First-principles data

* monoclinic rhodium palladium germanide RhPdGe₂ in No. 14: r2SCAN volume 15.6 A^3/atom
* trigonal RbY(SO₄)₂ in No. 164: r2SCAN magnetic moment 0.00 μB/atom
* YWN3 in Cc: r2SCAN calculated density 8.52 g cm⁻³, cohesive energy per atom 6.47 eV atom⁻¹
* tungstenite (tungsten disulphide) in No. 194: r2SCAN+D4 formation energy per atom -0.92 eV atom⁻¹; vs experiment: formation enthalpy -259.4 kJ/mol, or -0.8962 eV/atom (C7, 298.15 K)
* tetragonal Hf-V compound HfV₂ (001) surface in No. 141: r2SCAN electron work function 3.71 eV
* tetragonal lanthanum iridium silicide LaIrSi in No. 109: r2SCAN volume 21.8 A^3/atom; vs experiment: LaIrSi (P213): volume 21.47 Å³/atom (diffraction)
* RhSbF8 in C2/m: r2SCAN+rVV10 theoretical minimum direct energy gap 0.74 eV
* tetragonal titanium vanadium telluride Ti₄VTe₄ in No. 87: r2SCAN magnetic moment 0.00 μB/atom